Ca2 Cu1 O3 [Immm] was studied in PBE+D3, where its volume equals 12.4 Å3/atom. In experiments on Ca2 Cu1 O3 (Immm), the volume is 12.56 Å³/atom (diffraction).
Within r2SCAN-L, α-ThC2 [C2/c] is found to have a volume of 15.6 Å3/atom. In experiments on ThC2 (C2/c), the volume is 14.69 Å³/atom (diffraction).
H2 Mg7 O16 Si4 [C2] was studied in rev-vdW-DF2, where its volume equals 9.4 Å3/atom. In experiments on H2 Mg7 O16 Si4 (Pmma), the volume is 9.28 Å³/atom (diffraction).
Within r2SCAN+D3, La2 O2 Te1 [I4/mmm] is found to have a volume of 22.1 Å3/atom. Experiment gives it a volume of 22.13 Å³/atom (diffraction).